Calculated properties

formula, space group, system, functional, V/N [A^3/atom], lab value
alpha-V2CoO6, "C2/m, no. 12", -, r2SCAN+U+rVV10, 10.8, V2CoO6 (C2): volume 11.12 Å³/atom (diffraction)
Ti3NiTe6, "P-31c, no. 163", spin-unpolarized, r2SCAN meta-GGA, 24.2, -
TlCs4Br5, "C2/m, no. 12", -, r2SCAN+rVV10, 37.0, -
BaS2, "C2/c, no. 15", -, r2SCAN meta-GGA, 29.8, volume 29.04 Å³/atom (diffraction)
LaLiSiH, "P4/nmm, no. 129", -, r2SCAN meta-GGA, 17.6, -
Zr2Sn3O10, C2/m, -, r2SCAN meta-GGA, 12.3, -
Sn3Cs4I2Br10, "P4/m, no. 83", -, r2SCAN+rVV10, 37.6, -
AgBiTe2, Fd-3m, no spin, r2SCAN meta-GGA, 29.6, AgBiTe2 (P-3m1): volume 29.89 Å³/atom (diffraction)
RhFe7H, "I-4m2, no. 119", -, r2SCAN meta-GGA, 11.1, -
HfGeS3, "P2_1/m, no. 11", -, r2SCAN+rVV10, 22.3, -
TcK2Cl6, "P-3m1, no. 164", -, r2SCAN+rVV10, 25.4, -
anti-Th3P4-type Nd4Sb3, -, -, r2SCAN+rVV10, 30.2, volume 29.38 Å³/atom (diffraction)